Computed values

When SnSi$_{5}$ (I$\bar{4}$m2) (+2.4% uniaxial strain parallel to [110]) is calculated with DFT (r2SCAN) (remark: without LO-TO splitting), the highest-frequency Γ mode without LO–TO splitting is 476 cm^-1.
When InTi$_{2}$C (R3m) (using the MgTi$_{2}$C cell parameters) is calculated with PET-OMat-S (machine-learned potential) (remark: without LO-TO splitting), the highest-frequency Γ mode without LO–TO splitting is 631 cm^-1.
We ran PET-OMat-S (machine-learned potential) on CdMn$_{2}$SnO$_{6}$ (R3) (remark: without LO-TO splitting) and found that its highest-frequency Γ mode without LO–TO splitting is 566 cm^-1.
We ran DFT (r2SCAN) on ZnHg$_{3}$Se$_{4}$ (R3m) (remark: without LO-TO splitting) and found that its highest-frequency Γ mode without LO–TO splitting is 215 cm^-1.
We ran DFT (PBEsol) on Ba$_{2}$ScTaO$_{6}$ (Fm$\bar{3}$m) (using the Ba$_{2}$FeTaO$_{6}$ cell parameters) (remark: without LO-TO splitting) and found that its highest-frequency Γ mode without LO–TO splitting is 858 cm^-1.
We ran hybrid DFT (HSE06) on cobalt monoboride (P6$_{3}$/mmc) (using the PtB cell parameters) (remark: without LO-TO splitting) and found that its highest-frequency Γ mode without LO–TO splitting is 801 cm^-1.
We ran DFT (PBEsol) on SrRh$_{2}$Zn (R$\bar{3}$m) (remark: without LO-TO splitting) and found that its highest-frequency Γ mode without LO–TO splitting is 245 cm^-1.
When HfTa$_{2}$C$_{3}$ (Immm) is calculated with DFT (PBEsol) (remark: without LO-TO splitting), the highest-frequency Γ mode without LO–TO splitting is 653 cm^-1.
We ran DFT (PBEsol) on pyrite-type GeN$_{2}$ (under biaxial strain of +1% in the (001) plane) (remark: without LO-TO splitting) and found that its highest-frequency Γ mode without LO–TO splitting is 981 cm^-1.
Experimentally, unstrained AgInTe2 (I-42d) has a highest zone-centre phonon of 168 cm⁻¹ (far-infrared reflectivity). When AgInTe2 (I-42d) (+1.5% uniaxial strain along [110]) is calculated with DFT (r2SCAN) (remark: without LO-TO splitting), the highest-frequency Γ mode without LO–TO splitting is 163 cm^-1.
When monoclinic copper germanium sulfide (under biaxial strain of +1.5% in the (001) plane) is calculated with DFT (PBEsol) (remark: without LO-TO splitting), the highest-frequency Γ mode without LO–TO splitting is 374 cm^-1.
When AgTaCl6 (R-3) is calculated with DFT (PBEsol) (remark: without LO-TO splitting), the highest-frequency Γ mode without LO–TO splitting is 372 cm^-1.
We ran DFT (PBEsol) on Sr$_{2}$Au$_{2}$ZnSi$_{5}$ (Amm2) (-0.5% uniaxial strain parallel to [100]) (remark: without LO-TO splitting) and found that its highest-frequency Γ mode without LO–TO splitting is 350 cm^-1.
When In$_{2}$Al$_{2}$PAs$_{3}$ (P3m1) (under biaxial strain of +2.4% in the (10$\bar{1}$0) plane) is calculated with PET-MAD-S 1.6 (machine-learned potential) (remark: without LO-TO splitting), the highest-frequency Γ mode without LO–TO splitting is 407 cm^-1.
When TaMo$_{5}$ (P2/m) (-2% uniaxial strain parallel to [100]) is calculated with DFT (PBEsol) (remark: doubtful: it relaxed to a cell whose proportions differ from the given one's by over 8%; without LO-TO splitting), the highest-frequency Γ mode without LO–TO splitting is 272 cm^-1.
Experimentally, unstrained MoTe2 (P63/mmc) has a highest zone-centre phonon of 290 cm⁻¹ (micro-Raman). We ran r2SCAN+rVV10 on alpha-molybdenum ditelluride (strained +1.5% in shear between [1$\bar{1}$00] and [0001]) (remark: without LO-TO splitting) and found that its highest-frequency Γ mode without LO–TO splitting is 293 cm^-1.
When GdAgO (P4/nmm) is calculated with SOGGA (remark: without LO-TO splitting), the highest-frequency Γ mode without LO–TO splitting is 521 cm^-1.
When Ba$_{4}$PTe$_{2}$I (I4/mmm) is calculated with DFT (PBEsol) (remark: without LO-TO splitting), the highest-frequency Γ mode without LO–TO splitting is 224 cm^-1.
We ran DFT (PBEsol) on ZnIn2GeN4 (I-42m) (remark: without LO-TO splitting) and found that its highest-frequency Γ mode without LO–TO splitting is 678 cm^-1.
We ran hybrid DFT (HSE06) on BaHfPb$_{2}$O$_{6}$ (P4mm) (remark: without LO-TO splitting) and found that its highest-frequency Γ mode without LO–TO splitting is 709 cm^-1.
In experiments on Mg2SiO4 (Fd-3m) at ambient pressure, the highest zone-centre phonon is 834 cm⁻¹ (Raman). When magnesium orthosilicate (I$\bar{4}$2d) (at 3 GPa) is calculated with DFT (PBEsol) (remark: without LO-TO splitting), the highest-frequency Γ mode without LO–TO splitting is 946 cm^-1.
We ran DFT (r2SCAN) on Mg2Cd3S3Te2 (R3m) (+0.8% uniaxial strain along [11-20]) (remark: without LO-TO splitting) and found that its highest-frequency Γ mode without LO–TO splitting is 367 cm^-1.
We ran hybrid DFT (HSE06) on ScAgCd$_{2}$ (Fm$\bar{3}$m) (under biaxial strain of -0.8% in the (111) plane) (remark: without LO-TO splitting) and found that its highest-frequency Γ mode without LO–TO splitting is 214 cm^-1.
We ran DFT (r2SCAN) on lutetium niobate (Cmcm) (remark: without LO-TO splitting) and found that its highest-frequency Γ mode without LO–TO splitting is 896 cm^-1.